TaIr5 in Cmmm, (010) surface, 5.8 Å film by HSE03 -> WF 5.00 eV
LaBiO2Se in P21/m, (010) surface, 8.1 Å film by HSE12s -> calculated lowest direct bandgap 3.126 eV
1T-TaS$_2$ by HSE06 -> density of electronic states g(E) within roughly 0.4 eV on either side of the Fermi level 0.385 states/eV per atom
HfTa$_4$N$_4$ in I4/m, tetragonal by PBEsol -> ΔE$_f$ -1.19 eV atom⁻¹
SbTeI in C2/m, monoclinic by r2SCAN+D3(BJ) -> lattice parameter a 13.86 Å, cell parameter along the b axis 4.257 Å, c-axis lattice parameter 9.382 Å; vs measured: a = 13.698, b = 4.229, c = 9.191 Å (monoclinic, single crystal, single-crystal XRD, on the paper's own axes)
Ta4RuRh3Ga2Al2 in Imm2 by PBEsol (remark: doubtful: it relaxed to a cell whose proportions differ from the given one's by over 8%) -> bulk modulus B$_0$ 216 GPa
HfSbSe$_4$ in C2/m, monoclinic, sheet, 2 layers by HSE06+D3(BJ) (remark: doubtful) -> WF 5.77 eV
L12 CrPt3 in Pm-3m, Hf substituting for Cr, 1 in 8 by HSE06 (remark: doubtful: it includes the strain energy of another functional's geometry) -> substitution energy -4.13 eV
Cr in Im-3m, Be substituting for Cr, 1 in 32 by r2SCAN+rVV10 -> density of electronic states g(E) within roughly 0.4 eV on either side of the Fermi level 0.624 states/eV per atom
CoPt$_2$ in I4/mmm, tetragonal by HSE06 (remark: doubtful: it includes the strain energy of another functional's geometry) -> ΔE$_f$ -0.42 eV atom⁻¹
Ba2Ga3Si in Fmmm, neutral Ga vacancy (site 1 of 2), 24-atom cell, from the pure elements by r2SCAN+D4+SOC -> defect formation enthalpy ΔH$_f$ 2.05 eV
SrAl in R$\bar{3}$m, rhombohedral, (11$\bar{2}$0) slab, 11.2 Å film by r2SCAN+rVV10 -> density of electronic states g(E) within roughly 0.2 eV on either side of the Fermi level 0.823 states/eV per atom
Sr$_4$IrAu in P4/mmm, tetragonal, (1 0 1) slab, 16.9 Å film by optPBE-vdW -> density of electronic states g(E) within roughly 0.2 eV on either side of the Fermi level 0.426 states/eV per atom
B$_2$NAs in C2, monoclinic, sheet, 2 layers by r2SCAN+D3(BJ) -> ionization energy 5.51 eV
AgCu6 in R-3, (11-20) surface, 6.8 Å film by HSE06 -> WF 4.17 eV
Hf$_2$SnSe$_6$ in P$\bar{3}$1m, trigonal, sheet, 1 layer by r2SCAN+D3(BJ) -> calculated lowest direct bandgap 1.039 eV
Hf2Zr3Sb3 in P63/mcm by MS-PBEl -> density of electronic states g(E) within roughly 0.4 eV on either side of the Fermi level 0.820 states/eV per atom
Sc6Sn2O, (0001) film, about 10 Å thick (on the ordered crystal's own axes), with Ga for the outermost Sc by HSE12s -> calculated band-gap energy 0.00 eV
ScSbSe$_3$, antimony-site lead in a sheet, 1 in 4 by LDA -> calculated maximum bandgap in the neighbourhood of the Fermi energy 0.694 eV, calculated ε(lowest unoccupied) − ε(highest occupied) 0.000 eV
Sn3PtS8 in R-3m by r2SCAN+D3(BJ) -> lattice parameter a 7.248 Å, c-axis lattice parameter 17.68 Å
CsClF$_2$ in Pnnm, orthorhombic, (0 0 1) slab, 9.7 Å film by r2SCAN -> EA 2.74 eV
K$_4$CuAgSb$_2$ in C2/m, monoclinic by SOGGA -> orientationally averaged effective hole mass (harmonic average) 1.343 m_0, modulus of rigidity (Hill average) 9.61 GPa, E$_{VRH}$ 24.82 GPa, highest phonon frequency at q = 0 for the cell used in the calculation 235.3 cm^-1, excess enthalpy over a mechanical mixture of Cmcm K$_2$AgSb and Cmcm K$_2$CuSb 0.927 meV atom⁻¹, VRH Poisson's ratio 0.292
ordered W$_{0.5}$Mo$_{0.5}$GeSi in P4/mmm, tetragonal, (1 1 0) slab, 4.6 Å film by HSE12s+SOC (remark: doubtful: it includes the strain energy of another functional's geometry) -> surface formation energy 2.27 J/m²
Li$_2$CdGeSe$_3$Te in Cm, monoclinic by PET-OMat-S (machine-learned potential) -> V/N 26.8 Å³ per atom
Ir$_5$RhPt$_2$Al$_8$ in Fmmm, orthorhombic by r2SCAN+SOC (remark: doubtful: it includes the strain energy of another functional's geometry) -> excess enthalpy over a mechanical mixture of Pmmm Rh$_3$PtAl$_4$ and Pmmm Ir$_3$PtAl$_4$ 0.789 meV atom⁻¹
Bi$_4$Sb$_2$Se$_3$Te$_6$ in P3m1, trigonal, neutral bismuth-on-antimony antisite (next to 3 Se and 3 Te), 60-atom cell by r2SCAN+D3(BJ) -> average displacement of first-nearest-neighbor atoms away from the defect site 0.063 Å, greatest distance moved by any host atom 0.137 Å
In$_5$Ga$_2$P$_4$As$_3$ in Cm, monoclinic, neutral arsenic vacancy (next to 1 Ga and 3 In), 42-atom cell by r2SCAN -> average displacement of first-nearest-neighbor atoms away from the defect site -0.232 Å, greatest distance moved by any host atom 0.735 Å
Ba4CaTa3O12 in Im-3m, C substituting for O (next to 1 Ta), 4.17% C by r2SCAN+D3(BJ) -> density of electronic states g(E) within roughly 0.4 eV on either side of the Fermi level 0.007 states/eV per atom
CaRu2P2 in I4/mmm by r2SCAN -> density of electronic states g(E) within roughly 0.4 eV on either side of the Fermi level 0.282 states/eV per atom
RhTeBr in P3m1, trigonal, sheet, 3 layers by r2SCAN+D3(BJ) (remark: doubtful) -> ionization energy 4.03 eV
PbGe3Sn8S8Te2Se2 in Cm by PBEsol (remark: doubtful: the cell and its end members may not have kept one structure) -> excess enthalpy over a mechanical mixture of Cm Pb$_2$Sn$_4$S$_4$TeSe and Cm Ge$_2$Sn$_4$S$_4$TeSe -0.577 meV atom⁻¹
Ag$_2$SiTe$_3$ in Cmc2$_1$, orthorhombic, (0 1 0) slab, 11.4 Å film by HSE12s -> calculated band-gap energy 1.48 eV